Computed values

crystal; symmetry; case; functional; remark; result; measured
SnGeAs2; Cm; -; PBEsol+D3(BJ); doubtful: it includes the strain energy of another functional's geometry; formation energy from the elements 0.0 eV atom⁻¹; -
o-hafnium oxide; Pca21; +2% (100) biaxial strain; r2SCAN meta-GGA; -; "E_strained − E_unstrained 12.90 meV/atom; mean in-plane stress σ_∥ (positive = tensile) 9.203 GPa"; -
MgCd2ZnTe4; Pmm2; -; HSE06 hybrid DFT; -; formation energy from the elements -0.7 eV atom⁻¹; -
AgAsF4; P4/mmm; -; HSE06 hybrid DFT; -; calculated electronic band gap 3.2 eV; -
ZnBiS2Cl; C2/m; -; DFT (PBEsol); doubtful; hole eff. mass (directional harmonic avg.) 0.545 m_0; -
MgZn3TeS2Se; Amm2; -; r2SCAN meta-GGA; -; calculated electronic band gap 1.2 eV; -
orthorhombic cesium lead bromide; Pnma; +1.6% uniaxial deformation along [001]; vdW-DF3-opt2; -; mean atomic volume 37 Å³/atom; unstrained CsPbBr3 (Pnma): volume = 39.83 Å³/atom (diffraction)
Mg2AgGaTe4; I-42m; -; DFT (PBEsol); -; CBM effective mass 0.12 m_0; -
HfSe2Cl2; P-1; -; r2SCAN meta-GGA; doubtful: it includes the strain energy of another functional's geometry; formation energy from the elements -1.5 eV atom⁻¹; -
CsGaC2S6; R-3; -; HSE06 hybrid DFT; -; calculated electronic band gap 1.5 eV; -
A-type yttrium oxide; -; +1.5% uniaxial deformation along [1-100]; r2SCAN meta-GGA; -; mean atomic volume 14 Å³/atom; unstrained Y2O3 (Ia-3): volume = 14.81 Å³/atom (diffraction)
TaSi3Ge4; Pm; -; HLE17; -; average DOS within approximately ±0.2 eV of the Fermi level 0.516 states/eV per atom; -